Computed values

Formula & Space group & Method & Remark & Result & measured \\
\hline
Mg$_2$AlTaN$_4$ & #13 & r2SCAN & - & atomic volume 10 Å^3/atom & - \\
Cs$_4$Na$_2$Se$_3$ & #63 & PBE & - & formation energy -1.0 eV per atom & - \\
Cs$_4$Cr$_3$Cl$_{12}$ & #8 & r²SCAN+U & the magnetic order is undecided & largest local moment 3.43 Bohr magnetons; magnetization 0.09 T; ferromagnetic stabilization energy relative to the lowest competing magnetic order -2 meV per magnetic atom & - \\
K3FeO4 & I-42m & r2SCAN & - & atomic volume 19 Å^3/atom & K3FeO4 (Pnma): volume 17.15 Å³/atom (diffraction) \\
FeTaO$_4$ (iron(III) tantalate) & #65 & r²SCAN+U & - & crystal density 7.45 g/cm³; formation energy ΔE$_{cp}$ relative to the most competing phases 33 meV per atom & - \\
TaP (tantalum phosphide) & #194 & r2SCAN & - & atomic volume 16 Å^3/atom & - \\
BaThTi$_2$O$_6$ & #2 & r²SCAN+U & - & atomic volume 13 Å^3/atom & - \\
Rb$_2$SnAs$_2$ & #72 & HSE06 & - & calculated band-gap energy 1.6 eV & - \\
Fe$_2$MnSb & #225 & r2SCAN & - & net magnetic moment μ 2.1 Bohr magnetons per atom & - \\
Sr2CrTaO6 & Fm-3m & r2SCAN & - & magnetization 0.00 T & - \\
RbEuBi & #129 & r²SCAN+rVV10 & - & crystal density 5.52 g/cm³; formation energy ΔE$_{cp}$ relative to the most competing phases 12 meV per atom; atomization energy per atom 2.74 eV per atom & - \\
SrMgPt & #62 & r2SCAN & - & formation energy -0.8 eV per atom & - \\